Task: estimate the r²SCAN+D3(BJ) result for VS2 (R-3m) (-0.8% biaxial strain in the (0001) plane).
Answer: net moment 0.25 μB/atom

Q: What does HSE12s give for LaMo2Sn2C (P4/mmm)?
A: The bulk modulus is 151 GPa.

Task: estimate the r²SCAN+D4 result for K2Ba2BiSb (P-4m2) (1 + 1 superlattice).
Answer: volume 47.4 Å³/atom

Q: What does r²SCAN give for Y₃ZnC (Pm3̄m)?
A: The volume is 23.3 Å³/atom.

Task: estimate the MACE-MPA-0 (machine-learned potential) result for CuKS (Cmcm).
Answer: volume 22.5 Å³/atom

Q: What does PET-MAD-S 1.6 (machine-learned potential) give for BiPd₃ (Pmmn)?
A: The volume is 17.3 Å³/atom.

Q: What does PET-OMat-S (machine-learned potential) give for In₂YKBr₆ (R3)?
A: The elastic constant C44 is 4.75 GPa, the Poisson's ratio (Hill average) is 0.363, the longitudinal speed of sound in a polycrystal is 2.157 km/s, the transverse speed of sound in a polycrystal is 1.001 km/s and the elastic Debye temperature is 98.21 K.

Task: estimate the SCAN+rVV10 result for Al₄InN₅ (R3̄m) (at 12 GPa).
Answer: theoretical smallest direct gap 4.174 eV
As measured, Al0.8In0.2N (alloy, P63mc) has a band gap of 4.44 eV (film, in the basal plane, 300 K, spectroscopic ellipsometry).